{"formula": "franklinite (Fe₂ZnO₄)", "xc": "r²SCAN+U", "B0 [GPa]": 184, "experiment": "bulk modulus 180 GPa (spinel, 298 K, isothermal, second-order Birch-Murnaghan fit, high-pressure X-ray diffraction)"}
{"formula": "YPdGa5", "sg": "P4/mmm", "xc": "r2SCAN", "B0 [GPa]": 86}
{"formula": "Ag2GeS3", "sg": "Cmc21", "xc": "r2SCAN", "B0 [GPa]": 56}
{"formula": "monoclinic Al₂MgO₄", "sg": "P2₁/c", "xc": "r2SCAN", "B0 [GPa]": 106, "experiment": "Al2MgO4 (cubic, Fd-3m): bulk modulus 195 GPa (polycrystal, 293 K)"}
{"formula": "cubic CrNi₃Te₄", "sg": "P4̄3m", "xc": "r2SCAN", "B0 [GPa]": 44}
{"formula": "tetragonal SnIn₂MgAs₄", "sg": "I4̄2m", "xc": "r²SCAN+rVV10", "B0 [GPa]": 58}
{"formula": "orthorhombic Al₇Cu₂₄Si", "sg": "Imm2", "xc": "r2SCAN", "B0 [GPa]": 154}
{"formula": "Co", "sg": "Fm-3m", "xc": "r²SCAN+rVV10", "B0 [GPa]": 219, "experiment": "bulk modulus 182 GPa (300 K)"}
{"formula": "tetragonal SnBeAg₂Te₄", "sg": "I4̄2m", "xc": "r2SCAN", "B0 [GPa]": 46}
{"formula": "Y10Tl3Sb3", "sg": "P-62m", "xc": "r²SCAN+rVV10", "B0 [GPa]": 67}
{"formula": "tetragonal BeMgSe₂", "sg": "I4̄2d", "xc": "r2SCAN", "B0 [GPa]": 63}
{"formula": "monoclinic PtLa₂Ge", "sg": "P2₁/m", "xc": "r²SCAN+rVV10", "B0 [GPa]": 75}
{"formula": "hexagonal NbTa₃CaO₁₁", "sg": "P6₃22", "xc": "r2SCAN", "B0 [GPa]": 186}
{"formula": "hexagonal Mo₃Zn₂O₈", "sg": "P6₃mc", "xc": "r2SCAN", "B0 [GPa]": 192}
{"formula": "tetragonal ThNBr", "sg": "P4/nmm", "xc": "r²SCAN+rVV10", "B0 [GPa]": 60}
{"formula": "monoclinic Zr₂NiS₄", "sg": "C2/m", "xc": "r2SCAN", "B0 [GPa]": 82}